Simulation summary

compound	space group	system	method	remark	result	experimental value
aluminum sulfide (Al2S3)	R-3c, No. 167	neutral native S interstitial (S_i), 30-atom cell, S-rich	LDA	doubtful: it includes the strain energy of another functional's geometry	ΔEf 2.4 eV	-
TiMoS4	P-6m2, No. 187	neutral S monovacancy (VS) (next to 3 Mo), 24-atom cell	GFN1-xTB (tight binding)	-	electronic density of states near the Fermi level (within about 0.4 eV) 0.391 states/eV per atom	-
MgI2O6	P3, No. 143	freestanding sheet, 1 layer	revTPSS	doubtful	electron affinity 5.8 eV	-
aluminum arsenide (AlAs)	-	(110) face, 4.1 Å film	PET-OMat-S (machine-learned potential)	-	surface energy 0.6 J/m²	-
ordered FeGa1.5Al1.5	P2/m, No. 10	neutral Ga monovacancy (VGa) (site 1 of 3), 32-atom cell	PBE	-	mean outward relaxation of the nearest neighbours around the defect -0.027 Å; maximum host-atom displacement 0.291 Å	-
SnSSe	P3m1, No. 156	-	PBE+D3(BJ)	-	calculated smallest valence-to-conduction band gap at the same k-point 1.079 eV	-
LaYH6O6	P-6, No. 174	-	MACE-MPA-0 (machine-learned potential)	-	formation enthalpy -2.1 eV per atom	-
LuThAl6	P-6m2, No. 187	-	MACE-MPA-0 (machine-learned potential)	-	formation enthalpy -0.4 eV per atom	-
cubic cesium lead bromide	-	-	PBE	-	volume per atom 43 Å^3/atom	volume 40.45 Å³/atom (diffraction)
IrPdSi2	Pmn21, No. 31	-	PET-OMat-S (machine-learned potential)	-	volume per atom 15 Å^3/atom	-
(10-10)-oriented HfTa2C3 surface	P-3m1, No. 164	11.0 Å film	PBEsol	-	average nearest-neighbour interatomic distance 2.111 Å; extent of the slab's atomic coordinates along the surface normal 9.763 Å; shortest interatomic distance d_min 1.991 Å	-
Si3CGe2	Imm2, No. 44	P substitutional on Ge (PGe), 25% P	LAK	-	electronic density of states near the Fermi level (within about 0.4 eV) 0.132 states/eV per atom	-
cadmium thioaluminate (CdAl2S4)	I41/amd, No. 141	-	PBE0@PBE	-	calculated width of the largest electronic gap close to EF 4.222 eV; calculated E_LUMO − E_HOMO 4.222 eV	CdAl2S4 (tetragonal, I-4): band gap 4.2 eV (approximate)
(100)-oriented TiWO5 surface	Pmn21, No. 31	3.8 Å film	LDA	-	electron affinity 4.6 eV	-
Al4PAs2Sb	P-42m, No. 111	neutral As-on-Sb antisite (AsSb), 64-atom cell, from the pure elements	LDA	-	ΔEf -0.9 eV	-
NbWS4	P-6m2, No. 187	neutral W-on-Nb antisite (WNb), 24-atom cell	r²SCAN	-	electronic density of states near the Fermi level (within about 0.4 eV) 0.259 states/eV per atom	-
Th2Zn17-type Th2Co17	-	neutral Co monovacancy (VCo) (site 4 of 4), 38-atom cell	r²SCAN	doubtful: the cells may differ in a second way, such as a distortion that only some of them made, so their differences needn't come from the stated change	electronic density of states near the Fermi level (within about 0.4 eV) 0.953 states/eV per atom; M_tot per cell 52.06 μB	-
WMo2VS8	Pmm2, No. 25	-	PBE+D3(BJ)	-	electronic density of states near the Fermi level (within about 0.4 eV) 0.235 states/eV per atom	-
NaGa4	I4/mmm, No. 139	Zr substitutional on Na (ZrNa), 1 in 5	PBEsol	-	energy of substitution 0.4 eV	-
Sn3SSe5	Cm	sheet, 2 layers	LDA	-	directional harmonic mean hole mass ⟨1/mh*⟩⁻¹ 0.372 m_e	-
wurtzite boron phosphide	-	As substitutional on P (AsP), 1 in 18	PBE	-	a-axis length 3.211 Å; unit-cell edge length c 5.323 Å; ⟨d⟩ from the doped site to its 4 NNs 2.051 Å; relative change in mean atomic volume 0.943 %	-
KBa3Ru2O9	P63/mmc, No. 194	-	PBE	-	a-axis length 5.890 Å; unit-cell edge length c 17.00 Å	-
(100)-oriented theta-alumina surface	-	17.4 Å film	HSE06	-	calculated smallest valence-to-conduction band gap at the same k-point 6.272 eV	bulk Al2O3 (α, R-3c): band gap 8.8 eV (300 K)
(0001)-oriented alpha-gallium oxide surface	-	6.7 Å film	LDA	doubtful: it includes the strain energy of another functional's geometry	surface energy 1.2 J/m²	-
Ge7C	C2/m, No. 12	neutral Ge monovacancy (VGe) (site 1 of 5), 32-atom cell, C-rich	PBEsol	-	ΔEf 2.0 eV	-
(11-20)-oriented InAl2P2As surface	P3m1, No. 156	8.0 Å film	HSE06@PBE	-	valence band maximum below the vacuum level 5.8 eV	-
Be3CdO4	Pm, No. 6	In substitutional on Cd (InCd), 1 in 4	PBEsol	-	energy of substitution 0.3 eV	-
PtTe	R-3m, No. 166	freestanding sheet, 2 layers	PBE+D3(BJ)	-	energy of cleavage 1.0 J/m²	-
(11-20)-oriented 2H-copper scandium oxide surface	P63/mmc, No. 194	4.8 Å film	PBEsol	-	surface energy 1.2 J/m²	-
(11-20)-oriented Al3PAs2 surface	P3m1, No. 156	9.9 Å film	PET-OMAD-S+D3(BJ) (machine-learned potential)	-	surface energy 1.1 J/m²	-
D03-ordered triiron aluminide	-	-	PBEsol	-	largest on-site spin moment 2.300 μB	ordered moment 2.2 μB (for Fe, Fe site with eight Fe neighbours)
Ag2CuSn	Pmn21	(100) surface, 9.5 Å film	PBEsol	-	WF 4.6 eV	-